Computed values

- (010)-oriented orthorhombic tantala surface (space group No. 59), 13.1 Å thick film: HSE06@PBE calculated E_g (direct) 3.844 eV [measured: bulk Ta2O5 (Amm2): band gap 4.0 eV (powder, diffuse reflectance)]
- (100)-oriented orthorhombic ordered Ga₀.₅Al₀.₅N surface (space group No. 31), 4.8 Å thick film: PBE calculated E_g (direct) 1.554 eV
- (100)-oriented tetragonal In₂AlSb₃ surface (space group No. 119), 4.6 Å thick film: HSE06@PBE calculated E_g (direct) 1.614 eV
- Cd2ZnTe3 (space group Imm2): r2SCAN calculated E_g (direct) 1.280 eV